Simulation summary

With DFT (LDA), we obtain for Hf<sub>3</sub>TiC<sub>4</sub> (Cmmm) a N(E) within ~0.2 eV of E<sub>F</sub> of 0.144 states/eV per atom.
Calculations on NaVO<sub>2</sub> (C2/m) (biaxially strained by +0.8% in the (100) plane) with r2SCAN+rVV10 yield an average volume per atom of 10.3 Å³/atom.
With TPSS, we obtain for Co<sub>2</sub>AlSi<sub>2</sub> (P-3m1) (remark: doubtful: it includes the strain energy of another functional's geometry) a formation energy of -0.55 eV/atom.
Calculations on SbB<sub>2</sub>N<sub>3</sub> (Cmcm) (at 4 gigapascals) with r2SCAN+rVV10 yield a theoretical E<sub>g</sub> (direct) of 0.740 eV.
With vdW-DF, we obtain for CrNbCN (R3m) (remark: doubtful) a N(E) within ~0.2 eV of E<sub>F</sub> of 0.245 states/eV per atom and a spin polarisation of the electronic states near the Fermi level of -63.98 %.
With GLLB-SC, we obtain for CdZnSSe (Pmm2) (+1.6% equibiaxial strain in (001), other strain components zero) an electron band mass of 0.13 mₑ.
Calculations on ScNbO4 (P21) with DFT-PBEsol (remark: doubtful) yield a m<sub>h</sub>* (harmonic average over directions) of 3.345 mₑ.
Calculations on YRu<sub>3</sub>Si<sub>2</sub> (P6/mmm) (in the unit cell of YRu<sub>3</sub>Al<sub>2</sub>) with DFT-PBEsol yield a N(E) within ~0.2 eV of E<sub>F</sub> of 1.014 states/eV per atom and a largest on-site spin moment of 0.001 μB.
Calculations on InAlS<sub>3</sub> (P6<sub>3</sub>/mmc) with PET-OMAD-S (machine-learned potential) yield a formation energy of -0.77 eV/atom.
With DFT-PBE, we obtain for L10 PtZn a cell parameter a of 2.875 Å, a calculated density of 14.79 g/cm^3, a mean nearest-neighbor separation of 2.695 Å, a shortest Pt nearest-neighbour distance of 2.695 Å and a largest Pt–ligand distance in the first coordination shell of 2.875 Å. Measurements on it find a = 2.864, c = 3.51 Å (diffraction).
Calculations on TiO<sub>2</sub>-II (Pbcn) (under uniaxial strain of -2% in the [010] direction) with DFT-PBE (remark: doubtful) yield an electron band mass of 2.01 mₑ. Experimentally, unstrained TiO2 (anatase, I41/amd) has an electron mass of 1 m_e (approximate).
Calculations on HfWVC3 (P3m1) with DFT-PBE yield a formation energy of -0.43 eV/atom.
With MACE-MPA-0+D3(BJ) (machine-learned potential), we obtain for LaScO3 (P3m1) (remark: without LO-TO splitting) a highest Γ-point phonon frequency of 566 cm-1.
With DFT-PBEsol, we obtain for a 2D sheet of W<sub>2</sub>MoS<sub>5</sub>Se (uniaxial ε = -1% along the shortest lattice translation) a ΔE vs. the undeformed cell of 1.329 meV/atom and a uniaxial stress (tension positive) of -1.429 N/m.
Calculations on KAgCl<sub>2</sub> (P-3m1) (in the unit cell of RbAgCl<sub>2</sub>) with DFT-r2SCAN yield an electron band mass of 0.40 mₑ.
With DFT-PBE, we obtain for NaCl-type SrTe (ε = +2% along [111], all other strain components zero) (remark: without LO-TO splitting) a highest Γ-point phonon frequency of 107 cm-1.
With LAK, we obtain for MgIn<sub>2</sub>GeO<sub>6</sub> (P-6m2) (at 2 gigapascals) a theoretical E<sub>g</sub> (direct) of 0.925 eV.
Calculations on NaSr<sub>2</sub>SiI (P4mm) with DFT-r2SCAN yield a cell parameter a of 6.155 Å, a lattice parameter c of 5.734 Å, a calculated density of 2.700 g/cm^3 and a mean nearest-neighbor separation of 3.050 Å.
Calculations on YAgO<sub>2</sub> (P6<sub>3</sub>/mmc) (biaxially strained by +2.4% in the (0001) plane) with DFT-PBEsol yield a theoretical band gap of 2.50 eV.
With DFT-PBE, we obtain for Cs2AgInCl6 double perovskite (Fm-3m) (at 1.5 GPa) (remark: doubtful) a mean clamped-ion dielectric constant of 3.786 and a zero-frequency electronic refractive index (directional average) of 1.946.
With DFT-PBE, we obtain for ZrTiO4 (Cmmm) (+2.25% shear strain between [100] and [001]) a ΔE vs. the undeformed cell of 2.384 meV/atom and a σ<sub>shear</sub> of 2.882 GPa.
With PET-MAD-S 1.6 (machine-learned potential), we obtain for BiGa<sub>3</sub>Al<sub>2</sub>N<sub>6</sub> (P3m1) (remark: without LO-TO splitting) a highest Γ-point phonon frequency of 783 cm-1.
With DFT-PBE, we obtain for SrBeS4 (P21/c) a formation energy of -0.77 eV/atom.
With DFT (LDA), we obtain for Cs<sub>2</sub>CuInCl<sub>6</sub> (P-3m1) an electron band mass of 0.59 mₑ.